Task: estimate the DFT (PBE) result for CoMnSb (space group F-43m, No. 216).
Answer: magnetic moment 1.2 Bohr magnetons per atom
In the lab, CoMnSb (Fm-3m) shows a saturation moment per atom of 1.333 μB (magnetization).

Task: estimate the MACE-MPA-0+D3(BJ) (machine-learned potential) result for SrMgHfTiO6 (space group F-43m).
Answer: cell volume per atom 13 A^3/atom

Q: What does optB88-vdW give for rock-salt HfN (space group Fm-3m)?
A: The cell volume per atom is 12 A^3/atom.
Experimentally, HfN (Fm-3m) has a volume of 11.53 Å³/atom (diffraction).

Task: estimate the r2SCAN meta-GGA result for HfGe3O8 (space group P-42m, No. 111).
Answer: total (electronic + ionic) dielectric constant 20